According to LDA, triclinic SnSi₅C₄Ge₂ (space group #1) has a density of states within about 0.4 eV of the Fermi energy of 0.165 states/eV per atom.

At the vdW-DF-cx level, monoclinic Al₄Ga₂InScO₁₂ (space group #6) (remark: doubtful: it includes the strain energy of another functional's geometry) shows an E_form of -2.67 eV/atom.

At the GGA-PBE level, rhombohedral LaFeO3 (space group R-3c) shows a net magnetization of 0.65 Bohr magnetons per atom. Experimentally, LaFeO3 (orthorhombic perovskite, Pnma) has a saturation moment per atom of 0.0088 μB (single crystal, in a saturating field, weak ferromagnetic moment of canted antiferromagnet, bulk).

At the GGA-PBE level, the (111) surface of L12 AlCu3 (space group Pm-3m) (8.5 Å film) shows a γ_surf of 1.24 J m⁻².

At the GGA-PBE level, the (010) surface of AlTaO4 (space group C2/c) (5.0 Å film) shows a calculated E_gap of 3.14 eV.

At the AM05 level, ε-tantalum mononitride(10-10) surface (space group #189) (film thickness 12.0 Å) shows an E_vac − EF of 3.88 eV. Experimentally, TaN (phase not stated) has a work function of 4.3 eV (film, approximate, gate metal).

At the GGA-PBEsol level, a neutral Al-on-In antisite in cubic ordered Al₀.₂₅In₀.₇₅P (space group #215) (32-atom supercell, referenced to the pure elements) shows a formation energy of -0.66 eV.

According to GGA-PBEsol, a neutral Ge vacancy in GeSi4 (space group C2) (30-atom cell) has an average outward breathing displacement of the defect's nearest neighbours of -0.399 Å and a largest host-atom relaxation distance of 0.524 Å.

At the PBE0@PBE level, monoclinic InAl₅N₆(010) surface (space group #12) (film thickness 13.3 Å) shows a calculated smallest direct gap of 2.142 eV.

According to optB88-vdW, rhombohedral germanium monotelluride has a cell volume per atom of 28.5 Å^3/atom. Experimentally, GeTe (Fm-3m) has a volume of 26.81 Å³/atom (diffraction).

At the r²SCAN level, the (001) surface of CuAl4 (space group C2/m) (11.9 Å film) shows a density of states within about 0.2 eV of the Fermi energy of 0.374 states/eV per atom.

At the GGA-PBEsol level, W replacing Nb in rhombohedral NbTaLi₂O₆ (space group #148) (substitution level 1/4) (remark: doubtful) shows a net μ_spin per cell of 0.005 μ_B and a maximum local spin moment of 0.001 μ_B.

At the r²SCAN level, trigonal Cu₂Ag(10-10) surface (space group #164) (film thickness 7.0 Å) shows a γ_surf of 1.25 J m⁻².

According to rev-vdW-DF2, a sheet of 1T-HfSe2 (space group P-3m1) (2 layers) has an electron affinity (EA) of 5.16 eV.

According to GGA-PBE, the (001) surface of Ni2GeSi (space group P21) (13.8 Å film) has a density of states within about 0.2 eV of the Fermi energy of 0.434 states/eV per atom.

According to GGA-PBE, a free-standing 2D crystal of orthorhombic ordered W₀.₅Mo₀.₅O₃ (space group #26) (1 layer thick) (remark: doubtful) has an ionization potential of 7.90 eV.

According to PET-OMat-S (machine-learned potential), the (11-20) surface of In2AlP2As (space group P3m1) (6.2 Å film) has a γ_surf of 0.58 J m⁻².

At the MS2 level, trigonal FeMg₂SrH₈(10-10) surface (space group #164) (film thickness 3.9 Å) (remark: doubtful) shows an ionization potential of 4.17 eV.

According to HSE, a neutral Br vacancy in CsVBr3 (space group P63/mmc) (30-atom cell) (remark: not the ground state) has a calculated maximum gap around the Fermi energy of 2.337 eV, a calculated gap between the highest occupied and lowest unoccupied levels of 2.337 eV, a net μ_spin per cell of 19 μ_B and a maximum local spin moment of 2.853 μ_B.

According to GGA-PBEsol, B3 zinc(II) oxide(110) surface (film thickness 6.5 Å) has a mean nearest-neighbour distance of 1.899 Å, a vertical distance between the film's topmost and bottommost nuclei of 4.871 Å and a shortest interatomic contact of 1.854 Å.

At the GGA-PBEsol level, Ag replacing Cu in trigonal CuPtCo (space group #156) (with 25% silver) shows an a-axis lattice constant of 2.655 Å, a c-axis length of 6.377 Å, a mean distance between the dopant and its 12 nearest neighbours of 2.672 Å and a volumetric strain based on volume per atom of 3.020 %.

According to GGA-PBE, orthorhombic RuTiSi(001) surface (space group #62) (film thickness 3.6 Å) has a density of states within about 0.2 eV of the Fermi energy of 1.030 states/eV per atom.

According to r²SCAN, the (11-20) surface of SrAlGe (space group P-6m2) (10.8 Å film) has an E_vac − EF of 3.79 eV.

According to HSE03, a free-standing 2D crystal of monoclinic ordered Sb₂Se₁.₅Te₁.₅ (space group #10) (1 layer thick) has an electron affinity (EA) of 4.72 eV.

According to GGA-PBE, rhombohedral SiTiN₂(11-20) surface (space group #166) (film thickness 5.6 Å) has a mean nearest-neighbour distance of 1.905 Å, a vertical distance between the film's topmost and bottommost nuclei of 4.239 Å and a shortest interatomic contact of 1.816 Å.

At the HSE level, a free-standing 2D crystal of monoclinic PtSnS₂Se₂ (space group #6) (1 layer thick) shows a calculated smallest direct gap of 2.112 eV.

At the PET-OMat-S (machine-learned potential) level, rhombohedral CuCo (space group #166) shows an incompressibility of 169 GPa.

At the r2SCAN+D3(BJ) level, orthorhombic BiAgOCl₂ (space group #63) (remark: doubtful: differences from other cells or methods may come from unequal k-meshes, smearings or other settings) shows a mh* (harmonic average over directions) of 2.088 mₑ.

At the GGA-PBEsol level, orthorhombic SbNbTe₄ (space group #31) (remark: doubtful: it includes the strain energy of another functional's geometry) shows an E_form of -0.16 eV/atom.

At the PW91 level, Heusler InCo₂Fe(110) surface (film thickness 6.2 Å) shows a net magnetization of 1.35 Bohr magnetons per atom.

According to vdW-DF-cx, tetragonal NbTiSr₂O₆ (space group #87) has a density of states within about 0.4 eV of the Fermi energy of 0.215 states/eV per atom.

At the GGA-PBEsol level, a free-standing 2D crystal of Si₃H (Cl-terminated in place of the outermost H) shows an ionization potential of 5.45 eV.